Simulation summary

Compound & Space group & System & observed & Method & Remark & Highest zone-center phonon [cm⁻¹] \\
\hline
LiSb3O4Cl2 & Amm2 & +1% biaxial strain in the (100) plane & - & MACE-MPA-0 (machine-learned potential) & without LO-TO splitting & 549 \\
AlCrO$_{2}$Cl$_{2}$ & Pmm2, #25 & - & - & r2SCAN+D3(BJ) & without LO-TO splitting & 709 \\
In$_{5}$P$_{2}$AsSb$_{2}$ & R3m, #160 & - & - & DFT-PBEsol & without LO-TO splitting & 306 \\
PdCu$_{2}$ & C2/m, #12 & - & - & MEAM (force field) & without LO-TO splitting & 211 \\
Mg$_{3}$Y$_{2}$Hf & P4/mmm, #123 & - & - & DFT-PBEsol & without LO-TO splitting & 245 \\
Sn$_{2}$GePb$_{9}$ & P3m1, #156 & - & - & DFT-HSE06 & without LO-TO splitting & 174 \\
gallium antimonide-I & - & under +2.4% shear between [001] and [110] & GaSb (F-43m): highest zone-centre phonon 226 cm⁻¹ (by Raman scattering, on a bulk sample) & DFT-r2SCAN & without LO-TO splitting & 226 \\
Ga$_{4}$InAs$_{5}$ & I$\bar{4}$m2, #119 & - & - & DFT (LDA) & without LO-TO splitting & 276 \\
WAlO$_{4}$ & Cmmm, #65 & - & - & DFT-HSE06 & without LO-TO splitting & 904 \\
Y2CrN & R-3m & -1.5% biaxial strain in the (0001) plane & - & DFT-HSE06 & without LO-TO splitting & 381 \\
K2CaMgF6 & Fm-3m & on the lattice of Rb2CaMgF6 & - & DFT-r2SCAN & without LO-TO splitting & 481 \\
AgAuCl$_{4}$ (silver tetrachloroaurate) & C2/c, #15 & -2% equibiaxial strain in (001) & - & PET-OMAD-S+D3(BJ) (machine-learned potential) & without LO-TO splitting & 354 \\
Ga$_{3}$AlP$_{2}$As$_{2}$ & P3m1, #156 & - & - & DFT-PBEsol & without LO-TO splitting & 419 \\
InGa$_{3}$As$_{4}$ & Pmm2, #25 & +0.5% equibiaxial strain in (010) & - & DFT-HSE06 & without LO-TO splitting & 265 \\
Lu$_{2}$ZrRh & P4/mmm, #123 & - & - & DFT-HSE06 & without LO-TO splitting & 133 \\
Ta$_{3}$Mn & Cmmm, #65 & using the W$_{3}$Mn cell parameters & - & DFT-r2SCAN & without LO-TO splitting & 274 \\
Ga$_{2}$Al$_{3}$P$_{2}$Sb$_{3}$ & R3m, #160 & pressure: 3 GPa & - & DFT-r2SCAN & without LO-TO splitting & 398 \\
W$_{2}$Nb$_{2}$CN & P3m1, #156 & - & - & DFT-r2SCAN & without LO-TO splitting & 633 \\
chalcopyrite copper gallium sulfide & - & -0.75% equibiaxial strain in (001) & unstrained CuGaS2 (chalcopyrite, I-42d): highest zone-centre phonon 372 cm⁻¹ (Raman spectroscopy) & DFT-PBEsol & without LO-TO splitting & 360 \\
Sc$_{2}$AsTe & R$\bar{3}$m, #166 & - & - & DFT-PBEsol & without LO-TO splitting & 256 \\
CAsO$_{3}$ & R$\bar{3}$m, #166 & - & - & rVV10 & without LO-TO splitting & 1437 \\
PbHgSSe & P3m1 & - & - & DFT-PBEsol & without LO-TO splitting & 282 \\
Cu2ZnSiSSe3 & Cm & -0.8% biaxial strain in the (001) plane & - & PBE0 & without LO-TO splitting & 479 \\
alpha-boron & R$\bar{3}$m, #166 & uniaxial strain ∥ [11$\bar{2}$0]: +2.25%, transverse dimensions constant & - & DFT-PBEsol & without LO-TO splitting & 1163 \\